Calculated properties

formula & space group & expt. & theory & remark & V/N [Å^3/atom] \\
\hline
Ag2Ga2SSe3 & C2, monoclinic & - & PBEsol & - & 23.3 \\
GeInTe3 & P-31m, trigonal & - & LDA & - & 29.6 \\
Cu5Pd4 & I4/mmm, tetragonal & - & r2SCAN+D3(BJ) & - & 12.9 \\
Ge3SSe4Sn2 & Cm, monoclinic & - & PBEsol & - & 23.1 \\
CaPb2Te3 & P-3m1, trigonal & - & SOGGA & - & 32.5 \\
Ti3Nb3Rh4Cu4Al2 & Fmm2 & - & PBEsol & - & 14.4 \\
Bi2In2Sb2Se9 & C2/m, monoclinic & - & PET-OMat-S+D3(BJ) (machine-learned potential) & - & 26.6 \\
TiFeIrIn & F-43m & - & r²SCAN & - & 14.8 \\
AlPd4 & P213, cubic & - & EAM (force field) & - & 15.4 \\
C2P2TiV3 & P3m1, trigonal & - & r²SCAN & - & 11.4 \\
Mg5O6V & C2/m, monoclinic & - & r²SCAN & - & 9.4 \\
Si3U & Pm-3m, cubic & volume 16.36 Å³/atom (diffraction) & PBEsol & - & 15.8 \\
In4SiGeS10 & P1 & - & HSE06 & - & 28.5 \\
pyrite-type NaO2 & - & NaO2 (Pnnm): volume 13.53 Å³/atom (diffraction) & MACE-MPA-0 (machine-learned potential) & - & 13.8 \\
MnNb4Ta3 & P4/mmm, tetragonal & - & PBEsol & - & 16.7 \\
As2Au3Ba6P & Immm, orthorhombic & - & PET-OMat-S+D3(BJ) (machine-learned potential) & - & 30.8 \\
Mo2S5SeTi & Cm, monoclinic & - & rVV10 & - & 19.2 \\
Cs2O8Se2Sr & R-3m, rhombohedral & - & r²SCAN & - & 17.9 \\
Bi2GaHf6 & P-62m, hexagonal & - & SevenNet-l3i5 (machine-learned potential) & doubtful: it relaxed to a cell whose proportions differ from the given one's by over 8% & 22.4 \\
AlRu4Ta3 & P4/mmm, tetragonal & - & TM & - & 15.1 \\
Cr3WZr2 & R-3m, rhombohedral & - & TM & - & 15.7 \\
AsPbSbZn & I212121, orthorhombic & - & PBEsol & - & 29.3 \\
AuGeZn & F-43m, cubic & - & PBEsol & - & 18.5 \\
O8Sn3Sr2 & C2/m, monoclinic & - & r²SCAN & - & 14.9 \\